DFT results

When orthorhombic ordered Mg$_{0.5}$Cd$_{0.5}$As$_2$ (space group No. 22) is calculated with r2SCAN-L, the excess enthalpy over a mechanical mixture of I4122 CdAs$_2$ and I4122 MgAs$_2$ is 3.398 meV per atom.
We ran DFT (LDA) on orthorhombic Ca$_3$SiO (space group No. 74) and found that its calculated VBM–CBM gap is 0.0 eV. Measurements on it find a band gap of 0.87 eV (powder, diffuse reflectance).
We ran DFT-PBEsol on monoclinic Fr$_3$Cs$_3$H$_2$Cl$_4$ (space group No. 12) and found that its lowest optical-branch frequency at the BZ center (negative for an imaginary mode) is 26.18 cm⁻¹, its direction-averaged optical dielectric constant is 2.775 and its n$_∞$ (orientational average) is 1.666.
When tetragonal VNb$_2$Mo$_5$ (space group No. 139) is calculated with DFT-HSE06, the atomic volume is 16 Å³ per atom.
We ran DFT-HSE06 on orthorhombic Cu$_3$Al$_5$ (space group No. 42) and found that its calculated VBM–CBM gap is 0.0 eV.
We ran HSE06+BSE on cubic AgTl$_2$AlF$_6$ (space group No. 225) and found that its binding energy E$_{bind}$ of the lowest momentum-direct exciton is 1.921 eV and its refractive index n at 589 nm with electron-hole interaction is 1.866.
When cubic Ru$_4$Cu$_3$NiP$_4$ (space group No. 215) (in the Ru$_4$NiPd$_3$P$_4$ lattice) is calculated with SevenNet-0 (machine-learned potential) (remark: without LO-TO splitting), the highest-frequency Γ mode without LO–TO splitting is 310 cm⁻¹.
We ran SevenNet-0 (machine-learned potential) on orthorhombic CaPbHf$_2$O$_6$ (space group No. 44) (ε$_{biax}$ = +2% in the (100) plane) and found that its energy difference ΔE with respect to the unstrained lattice is 9.999 meV per atom and its half-trace of the in-plane stress tensor (compression negative) is 5.731 GPa.
When hexagonal AgF$_2$H (space group No. 194) is calculated with DFT-PBEsol, the static relative permittivity is 7.
When 4H-GaSe (under uniaxial strain of -1% in the [11-20] direction) is calculated with RS-DDH, the calculated lowest direct band-gap energy E$_{dir}$ is 1.997 eV. When GaSe (P63mc) is measured, the band gap is 2.3 eV (film, 3 layers, 77 K, scanning tunnelling spectroscopy).
We ran DFT-PBEsol on HfVCSi (space group Pmn21) and found that its density is 8.444 g/cm³, its average nearest-neighbor distance is 2.172 angstrom, its unit cell dimension a is 2.977 angstrom, its length of lattice vector b is 6.789 angstrom, its lattice constant c is 5.245 angstrom and its mean distance d$_{avg}$ of the 6 nearest atoms from the V site is 2.304 angstrom.
We ran DFT-PBEsol on tetragonal BaLi$_2$Te$_2$ (space group No. 139) and found that its Debye temperature from elastic constants is 212.5 K.
When tetragonal RuNi$_2$Ga$_3$ (space group No. 123) is calculated with DFT-HSE06, the atomic volume is 13 Å³ per atom.
We ran rev-vdW-DF2 on monoclinic SrY$_2$F$_8$ (space group No. 12) (under uniaxial strain of -1% in the [001] direction) and found that its atomic volume is 13 Å³ per atom.
We ran PET-MAD-S 1.6 (machine-learned potential) on RbAgSe (space group P63/mmc) and found that its atomic volume is 30 Å³ per atom.
We ran OFR2 on hexagonal HfSe (space group No. 194) and found that its atomic volume is 19 Å³ per atom.
We ran WC on orthorhombic La$_3$In$_2$ (space group No. 71) ((010) in-plane biaxial strain of -3.6%, no out-of-plane cell relaxation) and found that its N(E) within ~0.2 eV of E$_F$ is 0.871 states/eV per atom.
We ran DFT (LDA) on Al3Au4Zn (space group P4/mmm) and found that its N(E) within ~0.2 eV of E$_F$ is 0.258 states/eV per atom.
When RbIBr (space group C2/m) is calculated with r2SCAN+D3(BJ), the conduction-band effective mass is 0.83 mₑ.
When monoclinic ordered Cs$_2$Si$_{0.5}$Ge$_{0.5}$S$_3$ (space group No. 8) is calculated with DFT-r2SCAN, the atomic volume is 34 Å³ per atom.
When HfSe2I2 (space group C2/m) is calculated with PET-OMat-S+D3(BJ) (machine-learned potential) (remark: without LO-TO splitting), the highest-frequency Γ mode without LO–TO splitting is 302 cm⁻¹.
When tetragonal Mg$_8$Ir$_2$MnCu (space group No. 89) is calculated with PBEsol+DMFT (remark: not the ground state), the calculated VBM–CBM gap is 0.0 eV.
We ran DFT-r2SCAN on MgCd3Zn3Se7 (space group R3m) and found that its ΔH$_f$ is -0.9 eV per atom.
We ran HISS on Li7TaO6 (space group R3) (+2.4% biaxial strain in the (0001) plane, other dimensions held) and found that its calculated lowest direct band-gap energy E$_{dir}$ is 7.074 eV.